Computed values

Within PBEsol, half-Heusler AsCoTi (at p = 5 GPa) is found to have a static dielectric constant of 28.2.
Within PBE, ordered AlP0.5As0.5 (P-4m2, #115) (strained +1.8% in shear between [100] and [001]) (remark: without LO-TO splitting) is found to have a highest zone-center phonon of 404 cm⁻¹.
Within Buckingham (force field), TiO2 (P3121) (+3.6% biaxial strain in the (0001) plane, other dimensions held) is found to have an energy relative to the unstrained cell of 25.29 meV/atom and a mean in-plane stress, positive in tension of 4.977 GPa.
Pd2Te2SeS (P3m1) (P3m1 order with 38% unlike pairs) was studied in r2SCAN (remark: doubtful: it includes the strain energy of another functional's geometry), where its formation energy equals -0.27 eV per atom.
SrAl2Si2 (P-3m1) (+1% uniaxial strain along [0001]) was studied in PBEsol (remark: without LO-TO splitting), where its highest zone-center phonon equals 368 cm⁻¹.
CsF7K2Mn (P4/mbm, #127) was studied in r2SCAN, where its largest spin moment on one atom equals 2.820 μB.
Sn (Fm-3m, #225) (ε_[111] = -2.4%, uniaxial) was studied in PET-MAD-S 1.6 (machine-learned potential), where its volume equals 27.1 Å³ per atom. Measurements on unstrained Sn (I41/amd) find a volume of 27.06 Å³/atom (298 K, diffraction).
BeCd4Se2Te3 (Cm, #8) (ε_[001] = -1%, uniaxial) was studied in r2SCAN, where its volume equals 29.7 Å³ per atom.
Within PBE, AgAuMg2 (Fm-3m, #225) (-3% (111) biaxial strain) is found to have a volume of 17.5 Å³ per atom.
CuK2Sb (Cmcm, #63) was studied in r2SCAN, where its electron effective mass equals 0.43 electron masses.
Se5Te3Ti3W (P3m1, #156) (at p = 2 GPa) was studied in rVV10, where its density of states within about 0.4 eV of the Fermi level equals 0.565 states/eV per atom.
Within LDA, WO3 (Cmcm) (remark: doubtful: it includes the strain energy of another functional's geometry) is found to have a formation energy of -2.28 eV per atom. As measured, WO3 (P21/c) has a formation enthalpy of -842.9 kJ/mol.